Calculated properties

| crystal | symmetry | case | method | remark | result | experimental value |
|---|---|---|---|---|---|---|
| ZrSnO<sub>4</sub>(001) | C2/c | slab thickness = 5.7 Å | HISS | - | VBM depth below vacuum 7.16 eV | - |
| KBiO<sub>2</sub> | C2/c | Sn<sub>Bi</sub>, 1 out of 8 | r²SCAN+rVV10 | - | net μ<sub>spin</sub> per cell 1 μB; highest spin moment of any atom 0.128 μB | - |
| Ni<sub>2</sub>CuSb | - | (110) thin film, approx. thickness 10 Å, Ag instead of the outermost Cu | HSE | - | calculated band-gap energy 0.00 eV | - |
| Zr<sub>2</sub>N | I4<sub>1</sub>/amd | As<sub>N</sub>, 1 out of 10 | r²SCAN | - | lattice constant a 4.600 Å; lattice parameter c 9.701 Å; average distance from the dopant site to its 6 nearest neighbors 2.507 Å; ΔV<sub>atom</sub>/V<sub>atom</sub> 4.231 % | - |
| PdZn3 | C2/m | neutral Zn vacancy (site 3 of 3), 32-atom cell, Pd-rich | WC | doubtful: it includes the strain energy of another functional's geometry | defect formation energy 0.84 eV | - |
| ramsdellite TiO2 | Pnma | Cu substituting for Ti, 1 in 8 | r²SCAN | - | net μ<sub>spin</sub> per cell 1 μB; highest spin moment of any atom 0.453 μB | - |
| GdAlO3 perovskite | Pnma | (100) surface, 8.0 Å film | rigid-ion Morse (force field) | - | surface energy γ 1.64 J/m^2 | - |
| HfSnS4 | P3m1 | neutral Hf-on-Sn antisite (site 1 of 2), 48-atom cell, from the pure elements | PET-MAD-S 1.6+D3(BJ) (machine-learned potential) | - | defect formation energy -3.54 eV | - |
| ScAu<sub>5</sub>(10-10) | P-62m | slab thickness = 17.3 Å | r²SCAN+SOC | - | work function Φ 4.72 eV | - |
| Li<sub>4</sub>Ti<sub>5</sub>O<sub>12</sub> | C2/c | - | HSE | - | calculated largest gap near E<sub>F</sub> 4.431 eV; calculated highest occupied to lowest unoccupied eigenvalue gap 4.431 eV | Li4Ti5O12 (alloy, Fd-3m): band gap 3.14 eV (film, 295 K, spectroscopic ellipsometry) |
| Zn<sub>2</sub>PBr | I-42d | neutral H<sub>i</sub>, 32-atom host supercell | HSE | - | calculated largest gap near E<sub>F</sub> 1.415 eV; calculated highest occupied to lowest unoccupied eigenvalue gap 0.859 eV; net μ<sub>spin</sub> per cell 1 μB; highest spin moment of any atom 0.288 μB | - |
| ZrCu<sub>5</sub> | P6/mmm | - | OFR2 | - | N(E) within ~0.4 eV of E<sub>F</sub> 0.702 states/eV per atom | - |
| monoclinic Ga2S3 | Cc | Mn substituting for Ga (site 1 of 2), 1 in 24 | PET-OMat-S (machine-learned potential) | - | ΔE<sub>sub</sub> 0.87 eV | - |
| Lu2ScAlO6 | R3 | - | HSE | - | lattice constant a 5.320 Å; lattice parameter c 15.58 Å | - |
| Ga<sub>2</sub>AlN<sub>2</sub>P(100) | Imm2 | slab thickness = 5.1 Å | GAM | doubtful: it includes the strain energy of another functional's geometry | surface energy γ 0.96 J/m^2 | - |
| Sc<sub>7</sub>CBr<sub>12</sub> | R3 | Se<sub>Br</sub> (site 3 of 4), 1 out of 24 | HSE | - | N(E) within ~0.4 eV of E<sub>F</sub> 0.222 states/eV per atom | - |
| Cu3AsS4 | P-43m | Pb substituting for As, 1 in 4 | HSE | - | N(E) within ~0.4 eV of E<sub>F</sub> 0.227 states/eV per atom | - |
| Pt3In2 | P63/mmc | Co substituting for Pt, 1 in 24 | PET-OMat-S (machine-learned potential) | - | ΔE<sub>sub</sub> 1.24 eV | - |
| ordered LiBiSe<sub>0.75</sub>S<sub>0.25</sub> | Cm | - | r²SCAN | - | formation energy referenced to the P21/m phases of LiBiS and LiBiSe 0.492 meV per atom | - |
| La<sub>7</sub>LuSi<sub>8</sub>O<sub>28</sub> | P1 | - | r²SCAN | - | average electronic part of the relative permittivity 3.363; directionally averaged long-wavelength refractive index 1.834 | - |
| Ti<sub>3</sub>Rh<sub>2</sub>Pt<sub>2</sub> | C2/m | Zn<sub>Pt</sub>, 1 out of 8 | HSE | - | N(E) within ~0.4 eV of E<sub>F</sub> 0.449 states/eV per atom | - |
| Hf<sub>2</sub>PSe(11-20) | R3m | slab thickness = 7.2 Å | vdW-DF3-opt2 | - | N(E) within ~0.2 eV of E<sub>F</sub> 0.637 states/eV per atom | - |
| Ni<sub>6</sub>GaAl<sub>5</sub> | Cmmm | - | MACE-MPA-0 (machine-learned potential) | without LO-TO splitting | highest-frequency Γ mode without LO–TO splitting 343 cm-1 | - |
| Ni<sub>6</sub>ZnSn | P-6m2 | - | v2-sregTM | - | N(E) within ~0.4 eV of E<sub>F</sub> 0.944 states/eV per atom; degree of spin polarisation around E<sub>F</sub> -30.47 %; highest spin moment of any atom 0.242 μB | - |